DFT results

crystal & space group & theory & volume per atom [Å3/atom] & measured \\
\hline
Al2S3 & C2/m & DFT-LDA & 18 & - \\
Ru2ZnO6 & P42/mnm & r²SCAN & 10 & - \\
Ca2CuO2Cl2 & I4/mmm & GGA-PBEsol & 16 & volume = 15.99 Å³/atom (diffraction) \\
TiSbSe4 & C2/m & DFT-LDA & 23 & - \\
CaPb4Te2Se3 & Cm & HSE & 31 & - \\
Zr2SeTe2S & Cm & r2SCAN+D3(BJ) & 28 & - \\
Fe2Ga8AlIn & I4/m & PET-OMat-S (machine-learned potential) & 17 & - \\
MnCuSn2S6 & Pm & rev-vdW-DF2 & 23 & - \\